First-principles data

At the DFT-LDA level, Al5 As4 In2 P3 (R3m, No. 160) shows a computed bandgap of 0.80 eV.
According to HSE06+D3(BJ), Pt1 S4 Ti1 (P-3m1, No. 164) has a computed bandgap of 0.75 eV.
According to DFT-LDA, Mg1 Pd4 Sb3 Sr2 (P-4m2, No. 115) ((100) plane strained biaxially by +3.6%, remaining dimensions unchanged) has a computed bandgap of 0.00 eV.
In experiments on PbSb2O6 (P-31m), the optical gap is 3.54 eV (taking the edge as indirect, at an unstated temperature, by diffuse reflectance, on a powder). According to WC, lead metaantimonate (PbSb2O6) (P-31m, No. 162) (uniaxial strain ∥ [1-100]: +1.5%) has a computed bandgap of 1.88 eV.
At the HISS level, B4 Co2 Mn1 (Immm, No. 71) shows a computed bandgap of 0.00 eV.
In experiments on unstrained NbGe2 (phase not stated), the band gap is 0 eV (metallic, no gap). At the HISS level, niobium digermanide (NbGe2) (I4/mmm, No. 139) (biaxially strained by -0.75% in the (001) plane) shows a computed bandgap of 0.00 eV.
According to r²SCAN, CdCr2VO6 (R3) (+2% uniaxial strain along [11-20]) (remark: doubtful: the cells may differ in a second way, such as a distortion that only some of them made, so their differences needn't come from the stated change) has a computed bandgap of 0.43 eV.
At the DFT-LDA level, Nb1 Si4 Ti1 (C2/m, No. 12) (biaxially strained by +3% in the (001) plane) shows a computed bandgap of 0.00 eV.
According to GGA-PBEsol, Rh1 Ta5 (C2/m, No. 12) has a computed bandgap of 0.00 eV.
According to r2SCAN+D3(BJ), Sb4TeSe3Cl4 (P3m1) (-2.4% biaxial strain in the (0001) plane, other dimensions held) has a computed bandgap of 1.21 eV.
At the HSEsol level, Ni2 Pd1 Pt2 Ru1 (P4/mmm, No. 123) (biaxially strained by -1% in the (001) plane) shows a computed bandgap of 0.00 eV.
At the BEEF-vdW level, Ca2 Ge2 Ni1 (C2/m, No. 12) shows a computed bandgap of 0.00 eV.
At the PBE0 level, C2H5F6N2Bi (P21/c) shows a computed bandgap of 5.28 eV.
When unstrained SrGa2O4 (phase not stated) is measured, the optical gap is 4.7 eV (optical absorption). At the HSE level, strontium gallate (SrGa2O4) (Pnma, No. 62) (cell parameters taken from CaGa2O4) shows a computed bandgap of 5.25 eV.
According to HSE06+D3(BJ), S2 Se2 Sn1 Ti1 (P-3m1, No. 164) has a computed bandgap of 0.82 eV.
According to HSE, FeGaAl (I4mm) (at 6 GPa) has a computed bandgap of 0.98 eV.
In experiments on unstrained V2O5 (orthorhombic Pmmn), the optical gap is 2.11 eV (powder, 300 K, UV-vis diffuse reflectance). According to revPBE0, alpha-divanadium pentoxide ([010], [001] shear strain component = +2.25%) has a computed bandgap of 4.02 eV.
At the TM level, Hf3 Se7 Te1 V1 (P3m1, No. 156) shows a computed bandgap of 0.00 eV.
Experiment gives In2 S8 Zn5 (P3m1) a band gap of 2.88 eV (powder, diffuse reflectance). According to r²SCAN, In2 S8 Zn5 (I-4m2, No. 119) has a computed bandgap of 2.04 eV.
According to RS-DDH, C12H6Se6 (C2/c, No. 15) (2 GPa) has a computed bandgap of 1.82 eV.
Experiment gives unstrained SnO2 (rutile, P42/mnm) a band gap of 3.7 eV (0 K). At the HSE level, cubic tin(IV) oxide (Pa-3, No. 205) ([110], [001] shear strain component = +3.38%) shows a computed bandgap of 2.60 eV.
According to HSEsol, ordered Sn0.125Ge0.125Si0.75 (C2, No. 5) (ordered variant in I-4) has a computed bandgap of 0.95 eV.
According to r²SCAN, Fe1 Mo3 (Pm-3n, No. 223) (cell parameters taken from V3Fe) has a computed bandgap of 0.00 eV.
At the GW (G0W0 from r2SCAN) level, Li7 O6 Ta1 (R3, No. 146) (biaxially strained by +1% in the (10-10) plane) shows a computed bandgap of 6.98 eV.
At the HISS level, Pt7 Ru2 (P-31m, No. 162) shows a computed bandgap of 0.00 eV.
According to HSE06+D3(BJ), C4H9NO2Se (P-1, No. 2) (1.5 GPa) has a computed bandgap of 5.01 eV.
At the GGA-PBEsol level, strontium orthogermanate (Sr2GeO4) (Fddd, No. 70) (uniaxial strain ∥ [100]: +1.6%) shows a computed bandgap of 3.42 eV.
Experiment gives unstrained PbSnS2 (Pnma) an optical gap of 1.05 eV. According to GW (G0W0 from r2SCAN), PbSnS2 (Amm2) (-1% biaxial strain in the (001) plane) has a computed bandgap of 0.63 eV.
At the WC level, F4 Nb3 O8 Ta1 (Pmm2, No. 25) shows a computed bandgap of 1.91 eV.
According to r2SCAN0, C7H5P (Pc) (+0.5% uniaxial strain along [010]) (remark: doubtful: the cell may not be fully relaxed) has a computed bandgap of 4.62 eV.
At the r²SCAN level, Cr3 Sb2 V3 (R32, No. 155) shows a computed bandgap of 0.00 eV.
According to HSE03+SOC, Ba1 In6 Si2 (P4/mmm, No. 123) (cell parameters taken from BaIn6Al2) has a computed bandgap of 0.00 eV.